DFT results

[DFT (r2SCAN)] SnC6P2H18Cl4 (space group No. 14): enthalpy of formation = -0.41 eV atom⁻¹
[hybrid DFT (HSE06)] WY6O12 (space group No. 148): calculated minimum direct band gap = 4.60 eV
[r2SCAN+rVV10] Mn5Ge (space group Cmmm) (remark: the magnetic order is undecided): net magnetic moment μ = 0.38 μB/atom
[DFT (r2SCAN)] Ca3AlSb3 (space group Pnma), (001) surface: surface energy per unit area = 0.53 J/m²
[the study of doping limits (r2SCAN, against HSE06's band edges)] NaK2BP2 (space group No. 12): depth of the n-type pinning level below the bottom of the conduction band = 0.51 eV, p-type Fermi-level pinning energy above the valence-band maximum = 0.10 eV, lower of the two doping limits, each measured into the gap from its band edge = 0.10 eV
[DFT (r2SCAN)] Al3Mn4 (space group No. 12), (100)-oriented surface: ΔE_O* (r2SCAN) = -1.75 eV, ΔE_C* (r2SCAN) = 2.29 eV, difference in adsorption energies (C minus O) at the r²SCAN level = 4.05 eV
[DFT (r2SCAN)] Hf2InN (space group P63/mmc): volume per atom = 16.7 Å3/atom
[DFT (r2SCAN)] Ru15Sr16O48 (space group No. 2), (01-2)-oriented surface: surface energy per unit area = 1.17 J/m²
[HSE06+D3] AlCuSeS (space group No. 24): volume per atom = 19.4 Å3/atom
[hybrid DFT (HSE06)] Zn3CdO4 (space group No. 156): calculated energy gap = 1.70 eV [lab value: Zn3CdO4 (alloy, P63mc): band gap 2.46 eV (film, near-band-edge luminescence)]
[DFT (PBEsol)] W31Ba (space group No. 225): net magnetic moment μ = 0.00 μB/atom
[DFT (r2SCAN)] Al3PtZr2 (space group No. 166), (11-23)-oriented surface: electron work function = 4.07 eV
[r2SCAN+rVV10] hexagonal Laves phase Os2Y, (10-13)-oriented surface: surface energy per unit area = 2.57 J/m²
[r2SCAN, against HSE06's band edges] CuZn2AlSe4 (space group I-42m), interstitial Si: donor CTL below the CB minimum = 1.09 eV, acceptor level above the VBM = 2.03 eV, deepest defect level measured from the nearest band edge = 1.09 eV
[r2SCAN+rVV10] In5AsP4 (space group No. 82), (110)-oriented surface: surface energy per unit area = 1.00 J/m²
[DFT (r2SCAN)] ThCr2Si2 (space group I4/mmm), no spin: enthalpy of formation = -0.25 eV atom⁻¹
[DFT (r2SCAN)] NbGaGe (space group Fdd2), (113) surface: surface energy per unit area = 1.74 J/m²
[DFT (r2SCAN)] arsenopyrite-type RuAsS, (100)-oriented surface: surface energy per unit area = 1.27 J/m²
[DFT (r2SCAN)] Hf2Y3N4 (space group No. 12): enthalpy of formation = -1.74 eV atom⁻¹
[DFT (r2SCAN)] Pd3Na2O4 (space group No. 71), neutral oxygen monovacancy, O-rich: ΔEf = 3.05 eV
[DFT (r2SCAN)] Ru2MgO6 (space group No. 136), fluorine at an interstitial site: net spin moment change of the simulation cell after inserting one fluorine atom = 0.99 Bohr magnetons
[r2SCAN+rVV10, against HSE06's band edges] SnSCNF (space group No. 62), gallium at an interstitial site: donor CTL below the CB minimum = 1.20 eV, acceptor level above the VBM = 2.36 eV, deepest defect level measured from the nearest band edge = 1.20 eV
[RPBE] Heusler MnCo2Ge, (110)-oriented surface: DFT-RPBE adsorption energy E_ads of H = -0.74 eV
[DFT (r2SCAN)] CoV6Si (space group No. 200), (110)-oriented surface, no spin: electron work function = 4.18 eV
[r2SCAN with the RPA's correction] MoScO4 (space group No. 2), neutral oxygen monovacancy: RPA-corrected oxygen vacancy formation energy = 5.29 eV
[r2SCAN+U] FeNaRb2F6 (space group No. 225), (210)-oriented surface: surface energy per unit area = 0.53 J/m²
[DFT (r2SCAN)] Rh4GeSb3 (space group No. 6), (011)-oriented surface: surface energy per unit area = 1.06 J/m²
[DFT (r2SCAN)] LaMgNi8B2 (space group P6/mmm), (11-22) surface, no spin: electron work function = 4.10 eV
[DFT (r2SCAN)] gallium mononitride, magnesium at an interstitial site: interstitial magnesium binding energy = -6.23 eV, voltage on addition of one Mg atom = -3.12 V, partial atomic volume of a single added Mg atom = 21.2 Å^3, net spin moment change of the simulation cell after inserting one magnesium atom = 0.00 Bohr magnetons
[r2SCAN+U] La4NiO8 (space group Cmmm): net magnetic moment μ = 0.00 μB/atom
[DFT (r2SCAN)] Fe5CoGa6 (space group P2/m): enthalpy of formation = -0.08 eV atom⁻¹
[DFT (r2SCAN)] IrHf3 (space group No. 121), chlorine at an interstitial site: interstitial chlorine binding energy = 0.12 eV, partial atomic volume of a single added Cl atom = 15.5 Å^3, net spin moment change of the simulation cell after inserting one chlorine atom = -3.43 Bohr magnetons